TiNbIr$_{2}$SiGe [P-6m2, #187] (2 + 2 superlattice) was studied in PBEsol, where its theoretical VBM–CBM gap equals 0.00 eV.
Within HSE06, barium dicarbide [C2/m, #12] is found to have an average distance between Ba and its 9 nearest neighbours of 3.100 angstrom.
Within HSE06, In$_{2}$Te [C2/m, #12] is found to have a theoretical VBM–CBM gap of 0.00 eV.
FeCoRuGe [F-43m, #216] (1 + 1 superlattice) was studied in PET-OMat-S (machine-learned potential), where its formation enthalpy equals -0.13 eV atom⁻¹.
Within r2SCAN, AgAuIn4 [P4/mbm] (2 + 2 superlattice) is found to have a volume per atom of 22.3 Å³/atom.
Within PBEsol, Zr$_{6}$CN [P312, #149] is found to have a formation enthalpy of -0.73 eV atom⁻¹.
Within r2SCAN, Mo4C3 [R-3m] is found to have an a-axis length of 3.096 angstrom, a c-axis length of 28.91 angstrom, a ρ of 8.716 g/cm3, an average nearest-neighbor distance ⟨d$_{NN}$⟩ of 2.115 angstrom and an average distance between Mo and its 3 nearest neighbours of 2.120 angstrom.
IrGaSi [P2/c, #13] (2 + 2 superlattice) was studied in PBEsol, where its formation enthalpy equals -0.52 eV atom⁻¹.
Nb$_{2}$NiPt [Pmm2, #25] (1 + 1 superlattice) was studied in PET-OMat-S (machine-learned potential), where its bulk modulus B equals 205 GPa.
Within LDA, LiMgIr$_{4}$Sn$_{4}$ [Pmm2, #25] (1 + 1 superlattice) is found to have a D(E) averaged from about 0.4 eV below to about 0.4 eV above E$_{F}$ of 0.424 states/eV per atom.
Within rev-vdW-DF2, monoclinic ordered SnCdSe0.5S0.5Te [#6] is found to have a D(E) averaged from about 0.4 eV below to about 0.4 eV above E$_{F}$ of 0.204 states/eV per atom.
Within r²SCAN+rVV10, Mn$_{2}$FeIr$_{2}$CoAlGa [Pmm2, #25] (1 + 1 superlattice) is found to have a largest atomic spin magnetic moment of 3.517 μ_B.
Within r2SCAN, Sn$_{2}$Ge$_{2}$SPoTe$_{2}$ [Fmm2, #42] (1 + 1 superlattice) is found to have a formation enthalpy of -0.12 eV atom⁻¹.
YBiIn$_{2}$O$_{6}$ [P-3m1, #164] (1 + 1 superlattice) was studied in PBEsol, where its m$_{h}$* (harmonic average over directions) equals 1.691 m₀.
Within PET-OMat-S (machine-learned potential), dilanthanum trisulfide [P2$_{1}$/m, #11] is found to have a formation enthalpy of -2.15 eV atom⁻¹. Experiment gives La2.667S4 (alloy, I-43d) a formation enthalpy of -1573 kJ/mol (experimental value quoted from earlier thermochemical work).
Nb$_{2}$W$_{2}$C$_{3}$ [C2/m, #12] was studied in r2SCAN, where its volume per atom equals 11.9 Å³/atom.
MgMnSe$_{2}$ [P4/mmm, #123] (3 + 3 superlattice) was studied in HISS (remark: not the ground state), where its magnetization M equals 1.25 μB per atom.
Within r2SCAN, HfScNb$_{2}$ [Cmm2, #35] is found to have a volume per atom of 20.5 Å³/atom.
Within MACE-MPA-0 (machine-learned potential), Ti$_{3}$Zn [Pm-3m, #221] is found to have a volume per atom of 16.2 Å³/atom.
Within GFN1-xTB (tight binding), 1T-niobium(IV) sulfide (remark: doubtful: it relaxed to a cell whose proportions differ from the given one's by over 8%) is found to have a D(E) averaged from about 0.4 eV below to about 0.4 eV above E$_{F}$ of 0.939 states/eV per atom.
ZrHfCrSe [Pmma, #51] (2 + 2 superlattice) was studied in HSE06, where its magnetization M equals 0.82 μB per atom.
Within PET-OMAD-S+D3(BJ) (machine-learned potential), MgSiN2 [Cm] is found to have a formation enthalpy of -1.26 eV atom⁻¹.
B$_{2}$AsP [P-4m2, #115] (1 + 1 superlattice) was studied in r2SCAN, where its lowest photon energy hν with α ≥ 10 μm⁻¹ equals 3.646 eV, its spectral reflectance at 589 nm equals 27.45 %, its refractive index n (λ = 589 nm) equals 3.201, its imaginary part of the refractive index at 589 nm equals 0.019, its refractive index n (λ = 193 nm) equals 2.996 and its imaginary part of the refractive index at 193 nm equals 3.905.
MoIr$_{2}$Co [Ama2, #40] was studied in PBEsol, where its formation enthalpy equals -0.26 eV atom⁻¹.